First-principles data

* chalcopyrite CuAlSe2 in I-42d: PET-OMAD-S (machine-learned potential) cell volume per atom 21 Å3/atom [measured: volume = 21.54 Å³/atom (diffraction)]
* Co2CuNb in P4/mmm, No. 123: PBEsol cell volume per atom 12 Å3/atom
* Li3Sb in Fm-3m, -0.8% biaxial strain in the (001) plane: CHGNet 0.3.0 (machine-learned potential) cell volume per atom 18 Å3/atom [measured: unstrained Li3Sb (Fm-3m): volume = 17.75 Å³/atom (diffraction)]
* Ga3NP2 in I-4m2: PET-OMat-S (machine-learned potential) cell volume per atom 17 Å3/atom
* yttrium phosphide in Fm-3m, No. 225: PBE cell volume per atom 23 Å3/atom [measured: volume = 22.57 Å³/atom (diffraction)]
* AlIn2N3 in I-4m2, No. 119: PET-OMat-S (machine-learned potential) cell volume per atom 14 Å3/atom
* fluorite calcium fluoride, 4 GPa: PET-OMat-S (machine-learned potential) cell volume per atom 13 Å3/atom [measured: CaF2 (Fm-3m) at ambient pressure: volume = 13.59 Å³/atom (diffraction)]
* Ta7W in Im-3m, No. 229: PET-OMAD-S (machine-learned potential) cell volume per atom 17 Å3/atom
* NaCl-type calcium sulfide: LDA cell volume per atom 22 Å3/atom [measured: volume = 23.03 Å³/atom (diffraction)]
* MgO2Zn in P3m1, No. 156: revPBE cell volume per atom 13 Å3/atom
* AuInPd in F-43m, No. 216: PBE cell volume per atom 22 Å3/atom
* Ba2NCl in R-3m: PET-OMAD-S (machine-learned potential) cell volume per atom 27 Å3/atom
* Al2NP in R3m, -0.8% biaxial strain in the (0001) plane: LDA cell volume per atom 15 Å3/atom
* AlB2-type scandium diboride, 15 GPa: r²SCAN cell volume per atom 9 Å3/atom [measured: ScB2 (P6/mmm) at ambient pressure: volume = 10.08 Å³/atom (diffraction)]
* γ-titanium aluminide: LDA cell volume per atom 15 Å3/atom
* C2HfTi in P4/mmm, No. 123: PET-OMat-S (machine-learned potential) cell volume per atom 11 Å3/atom
* dicalcium plumbide in Fm-3m, No. 225: LDA cell volume per atom 34 Å3/atom
* GaAl2PN2 in Cm: PET-OMAD-S (machine-learned potential) cell volume per atom 13 Å3/atom
* B2 cobalt aluminide in Pm-3m, No. 221: MACE-MPA-0 (machine-learned potential) cell volume per atom 12 Å3/atom
* tetragonal rutile tin dioxide, +3% equibiaxial strain in (001): AM05 cell volume per atom 13 Å3/atom [measured: unstrained SnO2 (P42/mnm): volume = 11.91 Å³/atom (diffraction)]
* rock-salt barium selenide, 1 GPa: PBEsol cell volume per atom 34 Å3/atom [measured: BaSe (Fm-3m) at ambient pressure: volume = 35.94 Å³/atom (diffraction)]
* B3 aluminum phosphide, 4 GPa: PET-MAD-S 1.6 (machine-learned potential) cell volume per atom 20 Å3/atom
* cubic zinc selenide, 2 GPa: PBEsol cell volume per atom 22 Å3/atom [measured: ZnSe (F-43m) at ambient pressure: volume = 22.55 Å³/atom (diffraction)]
* CuPt in P-6m2, No. 187: r²SCAN cell volume per atom 14 Å3/atom
* borane in Pm-3m, No. 221: LDA cell volume per atom 6 Å3/atom [measured: BH3 (P21/c): volume = 9.92 Å³/atom (diffraction)]
* CuInPd2 in P3m1, No. 156: PBEsol cell volume per atom 15 Å3/atom
* zinc-blende InP in F-43m, +1.5% uniaxial strain along [001]: Vashishta (force field) cell volume per atom 25 Å3/atom [measured: unstrained InP (F-43m): volume = 25.03 Å³/atom (diffraction)]
* pyrite-type ruthenium diselenide: PBEsol cell volume per atom 17 Å3/atom [measured: volume = 17.42 Å³/atom (diffraction)]
* scheelite-type barium molybdate: LDA cell volume per atom 16 Å3/atom [measured: volume = 16.67 Å³/atom (298 K, diffraction)]
* Ni3S2Sc2 in R-3m, No. 166: PBE cell volume per atom 15 Å3/atom
* rhombohedral germanium telluride: PET-OMAD-S (machine-learned potential) cell volume per atom 26 Å3/atom [measured: GeTe (Fm-3m): volume = 26.81 Å³/atom (diffraction)]
* O4TaTl3 in I-43m, No. 217: MACE-MPA-0 (machine-learned potential) cell volume per atom 22 Å3/atom